Calculated properties

CdAlGaS4 [I-4], -1% biaxial strain in the (110) plane; DFT-PBE; hole mass (harmonic mean over directions): 0.516 m_e
fcc Au, at 2.5 GPa; MACE-MPA-0 (machine-learned potential); volume: 17.8 Å³ per atom [experiment: Au (Fm-3m) at ambient pressure: volume 16.96 Å³/atom (diffraction)]
Cd₂ZnCl₆, 2D sheet, +2.4% biaxial strain in its plane; WC; ionization potential: 8.06 eV
Ge₂SiC [Cm, monoclinic], +1.5% uniaxial strain along [001]; PET-MAD-S 1.6 (machine-learned potential); volume: 16.1 Å³ per atom
Li₂PbGeS₄ [P4̄2₁m, tetragonal]; r2SCAN+rVV10; density of states within about 0.4 eV of the Fermi level: 0.201 states/eV per atom
Ge₄S₂SeTe [Pm, monoclinic], +2% biaxial strain in the (001) plane, other dimensions held; rSCAN; mean electron effective mass: 0.25 electron masses
In₃Sn₂ [Fmmm, orthorhombic]; LAK; density of states within about 0.2 eV of the Fermi level: 0.476 states/eV per atom
B₅N₃As₂ [Imm2, orthorhombic]; GFN1-xTB (tight binding) (remark: without LO-TO splitting); highest zone-center phonon frequency: 987 cm⁻¹
CuIn [P4/mmm, tetragonal], started as P4/mmm; WC; density of states within about 0.2 eV of the Fermi level: 0.342 states/eV per atom; mean Fermi velocity: 11.08 10⁵ m/s
W₂Mo₂SeS₇ [Cm, monoclinic], +3% biaxial strain in the (100) plane, other dimensions held; PBE+D3(BJ); energy relative to the unstrained cell: 25.87 meV/atom; mean in-plane stress, positive in tension: 7.632 GPa
ScHfCo4 [F-43m]; rev-vdW-DF2 (remark: doubtful: it includes the strain energy of another functional's geometry); formation energy: -0.40 eV per atom
HfZrNb₂O₈ [Pm, monoclinic], -1.5% uniaxial strain along [001]; DFT-PBEsol; energy relative to the unstrained cell: 1.425 meV/atom; uniaxial stress, positive in tension: -2.531 GPa
Ru6Ir [P-3m1], +0.8% biaxial strain in the (10-10) plane; DFT-r2SCAN; volume: 13.8 Å³ per atom
Ge9Si [R3m], +1.2% biaxial strain in the (0001) plane; DFT (LDA); volume: 22.4 Å³ per atom
LiO [P4₂/mmc, tetragonal]; DFT-PBE; density: 1.780 g/cm³; mean distance to the nearest neighbour: 1.921 Å; lattice constant a: 3.344 Å; lattice constant c: 3.829 Å; mean distance from the Li site to its 4 nearest neighbours: 1.926 Å [experiment: LiO (hexagonal, P63/mmc): density 2.363 g/cm³]
Sn₃SiO₈ [Cmmm, orthorhombic], at 10 GPa; DFT-PBE; volume: 10.8 Å³ per atom
HfZr2O6 [P-3m1], at 4 GPa; DFT-PBE; hole mass (harmonic mean over directions): 0.719 m_e
BaSrTa₂O₆ [Fm3̄m, cubic]; DFT-PBEsol; density of states within about 0.2 eV of the Fermi level: 0.221 states/eV per atom; shear modulus (Hill average): 97.95 GPa; Young's modulus (Hill average): 252.6 GPa; Poisson's ratio (Hill average): 0.289; longitudinal speed of sound in a polycrystal: 6.215 km/s; transverse speed of sound in a polycrystal: 3.384 km/s
CdZnSe₂ [R3̄m, rhombohedral]; PET-MAD-S 1.6 (machine-learned potential); formation energy: -0.59 eV per atom
SrCaZr2O6 [Imm2]; WC; theoretical band gap: 3.75 eV
CsSrBrCl2 [P4/mmm]; B3LYP; theoretical band gap: 6.16 eV
SrCaTi₂O₆ [I4̄2m, tetragonal], +1% uniaxial strain along [110]; DFT-r2SCAN; theoretical smallest direct gap: 2.554 eV
PbTi₂NbO₆ [P4/mmm, tetragonal]; MACE-MPA-0 (machine-learned potential); formation energy: -2.17 eV per atom
PdNiGe₂ [P2₁/m, monoclinic]; DFT-PBEsol; formation energy: -0.43 eV per atom